First-principles data

In experiments on TiPbO3 (P4mm), the volume is 12.63 Å³/atom (diffraction). Within r2SCAN-L, monoclinic TiPbO3 (P2_1/m) is found to have a V/N of 15.3 Å³ per atom.
Within DFT (r2SCAN), rhombohedral ZnLiH3 (R-3c) is found to have a V/N of 9.6 Å³ per atom.
Within SevenNet-l3i5 (machine-learned potential), orthorhombic ordered Sr0.5Ca0.5N6 (F222) is found to have a G_VRH of 19.14 GPa, a VRH Young's modulus of 50.41 GPa, an ω_max(Γ) of the simulation cell of 2212 1/cm, an alloy formation enthalpy from the Fddd parent compounds SrN6 and CaN6 of 1.050 meV/atom, a Hill-averaged Poisson ratio of 0.317 and a polycrystalline P-wave velocity of 5.452 km s⁻¹.
Within DFT (r2SCAN), monoclinic BaAs2Bi (C2/m) is found to have a V/N of 31.9 Å³ per atom.
Within rVV10, monoclinic AuPS2 (Pm) (remark: doubtful) is found to have a harmonic average of the effective mass of holes over crystal directions of 0.959 m_0.
As measured, unstrained CoSi (P213) has a highest zone-centre phonon of 420 cm⁻¹ (single crystal, infrared reflectivity). CsCl-type CoSi (Pm-3m) (+6.75% shear strain between [001] and [110]) was studied in DFT-PBEsol (remark: without LO-TO splitting), where its maximum zone-center phonon frequency (no LO-TO splitting) equals 356 1/cm.
Within EAM (force field), WPt2 (Immm) (-1.5% uniaxial strain along [100]) is found to have a V/N of 16.0 Å³ per atom.
Within hybrid DFT (HSE06), WAlC2 (P3m1) is found to have a heat of formation of 0.35 eV per atom.
Within DFT-PBEsol, orthorhombic Mg2RaSe3 (Immm) is found to have a V/N of 26.6 Å³ per atom.
Within PBEsol+DMFT, monoclinic SnTiS3Se (Pm) (pressure: 2 GPa) is found to have a largest local d moment surviving at long times in the paramagnet of 0.000 μ_B, a largest instantaneous d-shell magnetic moment of 1.428 μ_B and a quasiparticle mass enhancement factor m*/m_b of 1.023.
tetragonal AlCd2LiSe4 (I-4) (pressure: 4 GPa) was studied in DFT (r2SCAN), where its V/N equals 23.9 Å³ per atom.
O3-NaScO2 (R-3m) was studied in PET-OMAD-S (machine-learned potential), where its G_VRH equals 72.60 GPa, its VRH Young's modulus equals 176.9 GPa, its second-order elastic constant C11 equals 268.2 GPa, its second-order elastic constant C12 equals 67.15 GPa, its second-order elastic constant C13 equals 33.89 GPa and its second-order elastic constant C33 equals 168.5 GPa.
trigonal InB2AsSb2 (P3m1) was studied in DFT (r2SCAN) (remark: without LO-TO splitting), where its maximum zone-center phonon frequency (no LO-TO splitting) equals 615 1/cm.
Within DFT-PBEsol, monoclinic AlGaPBi (Cc) is found to have a wavenumber of the lowest-lying optical phonon at the Brillouin zone centre (negative if imaginary) of 50.87 1/cm.
Within hybrid DFT (HSE06), orthorhombic CoMnLa2Si6 (Amm2) is found to have a DOS within ~0.2 eV of E_F of 0.256 states/eV per atom.
CdB2GeO6 (R-3) (on the lattice of MgB2GeO6) was studied in hybrid DFT (HSE06), where its calculated band-gap energy equals 6.50 eV.
GeSnO3 (R-3) (on the lattice of CdSnO3) was studied in DFT (r2SCAN), where its ⟨d_NN⟩ equals 2.028 Å and its average distance from the Ge site to its 6 nearest neighbors equals 2.437 Å.
tetragonal Zn2RuZr (P4/mmm) was studied in LDA+SOC, where its DOS within ~0.2 eV of E_F equals 0.604 states/eV per atom and its average Fermi velocity equals 4.665 10⁵ m/s.
Within rSCAN, cubic PdLaSb (F-43m) is found to have a harmonic average of the effective mass of holes over crystal directions of 0.175 m_0.
Within r2SCAN-L, tetragonal ordered Ge0.75Si0.25 (P-4m2) (uniaxial strain ∥ [001]: -1.5%) is found to have a V/N of 22.1 Å³ per atom.
Rb2V2Br3Cl3 (Pm) was studied in hybrid DFT (HSE06) (remark: not the ground state), where its largest on-site spin moment equals 2.504 μ_B.
Within optB88-vdW, tetragonal MnCu2SiSe4 (I-42m) (lattice parameters set to Cu2CdSiSe4 values) is found to have a magnetic moment of 0.62 μB per atom.
Within DFT (LDA), tetragonal AlCd2AgO4 (I-42m) is found to have a V/N of 13.8 Å³ per atom.
Cs2LiIrCl6 (Fm-3m) was studied in DFT (r2SCAN) (remark: without LO-TO splitting), where its maximum zone-center phonon frequency (no LO-TO splitting) equals 317 1/cm.
V2Ta Laves phase (Fd-3m) was studied in hybrid DFT (HSE06) (remark: without LO-TO splitting), where its maximum zone-center phonon frequency (no LO-TO splitting) equals 320 1/cm.
Within PBEsol+D3(BJ), orthorhombic ordered MgS0.2Se0.8 (Immm) (uniaxial strain ∥ [010]: +2.4%) is found to have a calculated min. direct gap of 1.870 eV.
tetragonal Pt3Hf5 (P-4m2) (uniaxial strain ∥ [001]: +2%) was studied in DFT-PBEsol, where its DOS within ~0.2 eV of E_F equals 0.715 states/eV per atom, its strain energy equals 6.820 meV/atom and its uniaxial stress σ (positive in tension) equals 5.678 GPa.
monoclinic Zr3Zn2O8 (C2/m) was studied in PBE0 (remark: without LO-TO splitting), where its maximum zone-center phonon frequency (no LO-TO splitting) equals 677 1/cm.
Measurements on BiAgSr (P63/mmc) at ambient pressure find a volume of 29.10 Å³/atom (diffraction). Within DFT-PBEsol, tetragonal BiAgSr (I4_1md) (pressure: 1 GPa) is found to have a V/N of 29.7 Å³ per atom.
tetragonal Mg4CsPAs2 (P4/mmm) ((100) plane strained biaxially by +2%, remaining dimensions unchanged) was studied in DFT (LDA), where its wavenumber of the lowest-lying optical phonon at the Brillouin zone centre (negative if imaginary) equals 35.18 1/cm.
Within PET-OMat-S (machine-learned potential), WRuCo2 (P4/mmm) is found to have a bulk modulus B of 256 GPa.
Within DFT-PBEsol, HfTiGeSi3 (C2) is found to have a heat of formation of -0.58 eV per atom.